1. BiVS4 in P2/m, no. 10, +2% isotropic strain within the (100) plane: PBE+D3(BJ) maximum distance from S to its first-shell neighbors 2.412 Å, lattice strain perpendicular to the (100) planes -1.538 %
2. cubic SrTiO3 in Pm-3m, no. 221: PET-MAD-S 1.6 (machine-learned potential) (remark: without LO-TO splitting) highest-frequency Γ mode without LO–TO splitting 521 cm-1 [measured: highest zone-centre phonon 546 cm⁻¹ (cubic perovskite, earlier experimental reports)]
3. hcp Ni in P63/mmc, +0.8% uniaxial strain along [1-100]: LDA mean density of states in a window of roughly ±0.2 eV centred on E_F 1.992 states/eV per atom, spin polarization P close to the Fermi level -83.23 %, largest single-site spin moment (m_max) 0.677 Bohr magnetons, E_strain 0.671 meV/atom, uniaxial stress (+ tensile, − compressive) 2.345 GPa [measured: unstrained Ni (fcc, Fm-3m): ordered moment 0.6 μB (for Ni, 0 K, neutron diffraction)]
4. ordered AlSe0.875S0.125 in P3m1, no. 156: HSE06@PBE calculated minimum vertical band gap 2.927 eV
5. Cd2AsPTe6 in Cm, no. 8, ε_[010] = +1.5%, uniaxial: rev-vdW-DF2 mean atomic volume 33.0 Å³ per atom
6. Ge4SSe3 in Pm: LDA formation energy per atom -0.24 eV per atom
7. GeBi2Te4 in R-3m, no. 166: LDA hole effective mass (harmonic mean over directions) 0.050 m0
8. ordered Al1.5Ga0.5O3 in Cm, no. 8, +3% isotropic strain within the (010) plane: PBE (remark: without LO-TO splitting) highest-frequency Γ mode without LO–TO splitting 733 cm-1
9. gamma-Cu3Sn in Fm-3m, no. 225: LAK mean density of states in a window of roughly ±0.2 eV centred on E_F 0.198 states/eV per atom, average Fermi velocity 13.03 10⁵ m/s
10. LiAg3Cl2Br2 in P4mm, no. 99, ε_[100] = +2%, uniaxial: PET-OMAD-S (machine-learned potential) mean atomic volume 21.2 Å³ per atom
11. MnCuAlSn in P4mm, +2.4% biaxial strain in the (001) plane: PBEsol lattice strain perpendicular to the (001) planes -4.280 %
12. rock-salt PbSe in Fm-3m, -2% uniaxial strain along [111]: PBE E_strain 1.725 meV/atom, uniaxial stress (+ tensile, − compressive) -0.896 GPa
13. PdNi3Ge2Si2 in Pm, no. 6: SevenNet-l3i5 (machine-learned potential) formation energy per atom -0.42 eV per atom
14. PbNaO2 in P4/mmm: r2SCAN mean atomic volume 13.8 Å³ per atom
15. delafossite AgTaN2 in R-3m, no. 166, +1% isotropic strain within the (0001) plane: PBE effective mass of electrons 0.36 m0
16. WMo2N3 in P6_3/mmc, no. 194: PBE mean atomic volume 10.1 Å³ per atom
17. baddeleyite-type HfO2: optB86b-vdW hole effective mass (harmonic mean over directions) 2.323 m0
18. CuMo3 in R-3m, no. 166: PBE mean density of states in a window of roughly ±0.2 eV centred on E_F 1.029 states/eV per atom, polarization-averaged intraband plasma energy 6.224 eV, ω_p (basal plane) 7.094 eV, bare c-axis plasma frequency ω_p,c 3.946 eV, ⟨ρλ⟩ (orientational average) 6.638 10⁻¹⁶ Ω m², bulk resistivity × MFP, basal plane 5.134 10⁻¹⁶ Ω m²
19. WTi3Si4 in Pm, no. 6, ε_[100] = +0.5%, uniaxial: PET-OMat-S (machine-learned potential) mean atomic volume 14.7 Å³ per atom
20. ScYAlN3 in P3m1, no. 156: PET-MAD-S 1.6 (machine-learned potential) VRH shear modulus G 121.6 GPa, VRH Young's modulus 300.3 GPa, elastic constant C11 355.9 GPa, elastic constant C12 123.8 GPa, elastic constant C13 78.94 GPa, elastic constant C33 422.6 GPa
21. Sr2BiTaO6 in Amm2: PBEsol mean atomic volume 16.6 Å³ per atom
22. LaLuCO in R3m, no. 160: SevenNet-0 (machine-learned potential) compression modulus 112 GPa
23. InCd3 in Pm-3m, no. 221: PBEsol density 8.629 g/cc, avg. NN distance r_NN 3.133 Å, lattice parameter along the a axis 4.431 Å, average In-site bond length (12 nearest neighbors) 3.133 Å
24. Sc2MnFeO6 in Fm-3m, no. 225: r2SCAN mean density of states in a window of roughly ±0.2 eV centred on E_F 0.309 states/eV per atom, spin polarization P close to the Fermi level -80.09 %, largest single-site spin moment (m_max) 3.628 Bohr magnetons
25. InGa3Al2P6 in P3m1: r2SCAN calculated band gap 1.49 eV
26. ordered Hf0.5Ti0.5S2 in Cmmm, no. 65, +1.5% isotropic strain within the (001) plane: PBE E_strain 3.735 meV/atom, average of the two in-plane principal stresses (tension taken as positive) 2.028 GPa
27. rock-salt CsCl in Fm-3m, no. 225, ε_[111] = -0.5%, uniaxial: PBEsol static dielectric constant ε_0 6.0 [measured: unstrained CsCl (phase not stated): static permittivity 7.2 (single crystal, low frequency)]
28. tungstenite (WS2) in P6_3/mmc, no. 194: LDA (remark: without LO-TO splitting) highest-frequency Γ mode without LO–TO splitting 443 cm-1 [measured: highest zone-centre phonon 438 cm⁻¹ (at 300 K, by infrared reflectance, on a pressed pellet)]
29. LaPd2 in P6/mmm, no. 191, +2% isotropic strain within the (0001) plane: PBE mean density of states in a window of roughly ±0.2 eV centred on E_F 0.553 states/eV per atom, average Fermi velocity 4.483 10⁵ m/s, average of the two in-plane principal stresses (tension taken as positive) 3.770 GPa
30. orthorhombic LaInO3 in Pnma, no. 62, ε_[010] = +0.75%, uniaxial: PBE lattice parameter along the a axis 5.996 Å, lattice constant b 8.409 Å, unit-cell edge length c 5.757 Å, density 6.903 g/cc, avg. NN distance r_NN 2.233 Å, minimum first-shell distance around O 2.185 Å [measured: LaInO3 (Pnma): a = 5.92, b = 8.2, c = 5.71 Å (polycrystal, 95% dense, powder X-ray diffraction, on the paper's own axes)]
31. Sn in Pm-3m, no. 221: GFN1-xTB (tight binding) mean atomic volume 24.4 Å³ per atom [measured: Sn (I41/amd): volume 27.06 Å³/atom (298 K, diffraction)]
32. MgY2H8, 2D slab: PBEsol calculated minimum vertical band gap 2.672 eV